Calculated properties

Mg3Y2As4 (space group P-43m); HSE06@PBE; theoretical band-gap energy: 1.98 eV
CoFe2O4 (space group Fd-3m), at 20 GPa; optB86b-vdW; theoretical band-gap energy: 0.00 eV
Hg4CI4 (space group I4/mmm); r2SCAN meta-GGA; theoretical band-gap energy: 0.00 eV
HfSSe (space group P3m1); PBE+D3(BJ); theoretical band-gap energy: 0.54 eV
Sr2CaMoO6 (space group Fm-3m), at 3 GPa; PBE0@PBE; theoretical band-gap energy: 4.58 eV; vs measured: Sr2CaMoO6 (P21/c) at ambient pressure: optical gap 2.7 eV (at room temperature, from the onset of optical absorption)
GeSc2SeTe3 (space group Imm2); DFT (PBEsol) (remark: doubtful: the gap is so narrow that the bands may be crossed or inverted); theoretical band-gap energy: 0.09 eV
LaAlTa2S8 (space group Cm), (001) in-plane biaxial strain of -3%, no out-of-plane cell relaxation; r2SCAN meta-GGA; theoretical band-gap energy: 1.06 eV
pyrochlore Cd2Ta2O7, uniaxially strained by +3% along [110]; HSE06@PBE; theoretical band-gap energy: 3.53 eV; vs measured: unstrained Cd2Ta2O7 (Fd-3m): band gap 3.35 eV
AgTaP2 (space group R-3m); DFT (PBEsol); theoretical band-gap energy: 0.00 eV
BaSrHfTiO6 (space group Pmm2); HSE06 hybrid DFT; theoretical band-gap energy: 4.09 eV
ordered Al0.75Ga0.25As (space group P-43m); DFT (PBEsol); theoretical band-gap energy: 1.05 eV; vs measured: Al0.75Ga0.25As (alloy, F-43m): band gap 2.0 eV (300 K, indirect, Schottky barrier photoresponse)
TiSe2, ultrathin sheet; r2SCAN meta-GGA; theoretical band-gap energy: 0.00 eV
Sr2HfSnO6 (space group Fm-3m); HSE06 hybrid DFT; theoretical band-gap energy: 5.77 eV
PbZnTe2 (space group I4/mcm), at 4 GPa; optB88-vdW; theoretical band-gap energy: 0.00 eV
HfRhGe (space group P-62m), uniaxially strained by -2% along [0001]; DFT (PBE); theoretical band-gap energy: 0.00 eV
orthorhombic perovskite BaTiO3, +4.5% strain along the [100] axis, no transverse cell relaxation; GW (G0W0 from PBE); theoretical band-gap energy: 3.87 eV; vs measured: unstrained BaTiO3 (P4mm): band gap 3.55 eV (polycrystal, optical band gap)
HfP2S6 (space group Fdd2), biaxial ε_∥ = -0.5%, (001) plane; TPSS; theoretical band-gap energy: 2.49 eV
ordered Hg0.5Mg0.5Se (space group P3m1); DFT (PBE); theoretical band-gap energy: 0.42 eV
CrBr2 (space group P-3m1), at 3 GPa; HSE06 hybrid DFT; theoretical band-gap energy: 0.00 eV
BaMgSe2O7 (space group Ama2), cell parameters taken from BaMgTe2O7; HSE06@PBE; theoretical band-gap energy: 1.75 eV
YVO3 (space group Imma), uniaxially strained by -2% along [010]; DFT (PBE); theoretical band-gap energy: 0.00 eV; vs measured: YVO3 (Pnma): optical gap 1.6 eV (at a low temperature, by spectroscopic ellipsometry, on a single crystal)
MgSnZn2O4 (space group Cm), uniaxially strained by +4.5% along [001]; rev-vdW-DF2; theoretical band-gap energy: 0.86 eV
Mg2ZnO3 (space group Immm); DFT (PBEsol); theoretical band-gap energy: 2.69 eV
InGaAlSb3 (space group P3m1), uniaxially strained by -1% along [1-100]; DFT (PBE); theoretical band-gap energy: 0.00 eV